Computed values

With DFT (PBE), we obtain for calcium sulfate (CaSO4) (F-43m) (ε_[111] = -2%, uniaxial) a mean atomic volume of 25.7 Å^3/atom. Experimentally, unstrained CaSO4 (Cmcm) has a volume of 12.76 Å³/atom (diffraction).

Calculations on ScTaNb2Mn2 (Imm2) (at 10 GPa) with DFT (PBE) yield a DOS within ~0.2 eV of EF of 0.696 states/eV per atom.

With MS2, we obtain for BaGa2Si2O8 (P-3) (remark: doubtful: it includes the strain energy of another functional's geometry) a formation energy of -2.46 eV atom⁻¹.

Calculations on ordered WSe1.75Te0.25 (P3m1) (biaxial ε∥ = -3%, (0001) plane) with PBE+D3(BJ) yield a mean atomic volume of 19.4 Å^3/atom.

With SCAN, we obtain for MgCd2S3 (Imm2) a harmonic average of the effective mass of holes over crystal directions of 0.508 mₑ.

Calculations on Cd3In2GeO8 (Cm) (biaxial ε∥ = +2.25%, (001) plane) with DFT (PBE) yield a lattice parameter a of 18.74 Å, a lattice constant b of 3.477 Å, a c-axis length of 6.137 Å, a density of 6.429 g/cm^3, an average nearest-neighbor distance of 2.069 Å and a min. O–1NN distance of 1.771 Å.

With DFT (PBEsol), we obtain for Pb3CdSn2S6 (Cmmm) (biaxial ε∥ = -0.75%, (100) plane) (remark: doubtful: the average over energy may be far from the value at the Fermi level itself, and can even change the other way) a DOS within ~0.4 eV of EF of 0.059 states/eV per atom.

Calculations on a two-dimensional structure of cupric oxide (CuO) (uniaxial strain of +2.4% in the sheet plane, transverse to the shortest primitive vector, no Poisson relaxation) with DFT (PBEsol) (remark: doubtful) yield a total energy per atom referenced to zero strain of 5.542 meV atom⁻¹.

With DFT (PBE), we obtain for simple cubic tin a mean atomic volume of 29.5 Å^3/atom. When Sn (I41/amd) is measured, the volume is 27.05 Å³/atom (diffraction).

Calculations on zirconium silicon sulfide (ZrSiS) (P4/nmm) (biaxial ε∥ = +1%, (001) plane) with DFT (PBE) yield a total energy per atom referenced to zero strain of 2.464 meV atom⁻¹ and a mean in-plane stress (negative in compression) of 2.363 GPa.

With DFT-LDA, we obtain for ordered HgS0.5Se0.5 (Amm2) (remark: doubtful: it includes the strain energy of another functional's geometry) a formation energy of -0.10 eV atom⁻¹.

Calculations on La3Co2 (R-3) (on the lattice of La3Ir2) with BLYP yield a DOS within ~0.4 eV of EF of 1.156 states/eV per atom.